DFT results

When AlTaO4 (aluminum tantalate) [Cmc2_1] is calculated with PBEsol0, the calculated band gap is 5.6 eV.
We ran PBEsol on GeTeS4 [Cmmm] and found that its density is 4.090 g/cm³, its mean distance to the nearest neighbour is 2.454 Å, its lattice constant a is 8.483 Å, its lattice constant b is 8.639 Å, its lattice constant c is 3.639 Å and its mean distance from the S site to its first shell of neighbours is 2.612 Å.
We ran PBE+D3(BJ) on ReSSe [P-6m2] and found that its density is 9.256 g/cm³, its mean distance to the nearest neighbour is 2.450 Å, its lattice constant a is 3.146 Å and its mean distance from the Re site to its 6 nearest neighbours is 2.468 Å.
We ran r2SCAN on Ga3InN4 [P6_3mc] and found that its volume is 12 Å³ per atom.
We ran r2SCAN on a nanosheet of SnBiSbS4 and found that its mean electron mass is 0.18 electron masses.
When NiAsSe [P2_13] (at 16 GPa) is calculated with LDA, the calculated band gap is 0.0 eV.
We ran RPBE on Ta3WC4 [P2/m] (remark: doubtful: it includes the strain energy of another functional's geometry) and found that its energy relative to the C2/m order with 46% unlike pairs is 3.881 meV/atom.
We ran PBEsol on a nanosheet of Zn2PBr (-0.75% uniaxial strain along a shortest lattice vector) (remark: doubtful) and found that its electron affinity is 4.0 eV.
We ran MACE-MPA-0 (machine-learned potential) on WMoIrPt [Pmm2] (+2% uniaxial strain along [001], other dimensions held) and found that its energy relative to the unstrained cell is 10.07 meV/atom and its uniaxial stress, positive in tension is 10.27 GPa.
We ran PBE+D3(BJ) on TaMoS2Se2 [P-6m2] and found that its lattice constant a is 3.289 Å, its lattice constant c is 12.31 Å, its density is 7.183 g/cm³, its mean distance to the nearest neighbour is 2.497 Å, its shortest distance from Mo to its first shell of neighbours is 2.529 Å and its longest distance from Mo to its first shell of neighbours is 2.529 Å.
When Na2S (sodium sulphide) [P6_3/mmc] is calculated with HSE06, the calculated smallest direct gap is 2.663 eV.
We ran PBEsol on PtNi [P2] and found that its net moment is 0.5 μB per atom. Experimentally, Ni0.5Pt0.5 (alloy, Fm-3m) has a saturation moment per atom of 0.22 μB (average moment per atom).
We ran WC on Sn2Ag3Ni3 [P-4m2] and found that its density of states within about 0.2 eV of the Fermi level is 0.522 states/eV per atom.
We ran PBEsol on CuNiCo2 [Cm] and found that its volume is 11 Å³ per atom.
We ran PBE on CuGe3Te4 [Cmmm] (+0.8% uniaxial strain along [001]) and found that its lattice constant a is 8.228 Å, its lattice constant b is 11.73 Å, its lattice constant c is 4.184 Å, its density is 6.513 g/cm³, its mean distance to the nearest neighbour is 2.895 Å and its shortest distance from Ge to its first shell of neighbours is 2.935 Å.
We ran LDA on CrSSe [P3m1] (-3% biaxial strain in the (0001) plane) and found that its net moment is 0.7 μB per atom.